Simulation summary

Q: What does HSE12 give for FeSeS [P213]?
A: The calculated E_gap is 2.9 eV.

Q: What does DFT-HSE06 give for Al5NP3As [Imm2]?
A: The calculated E_gap is 1.9 eV.

Q: What does DFT-HSE06 give for the (10-10) surface of GdPdTl [P-62m] (6.7 Å film)?
A: The calculated E_gap is 0.0 eV.

Q: What does DFT (LDA) give for a 2D sheet of Sn5S6Se4 [C2/m] (1 layer)?
A: The calculated E_gap is 0.9 eV.
Experiment gives bulk SnS1.2Se0.8 (alloy, P-3m1) a band gap of 1.71 eV (300 K, piezoreflectance).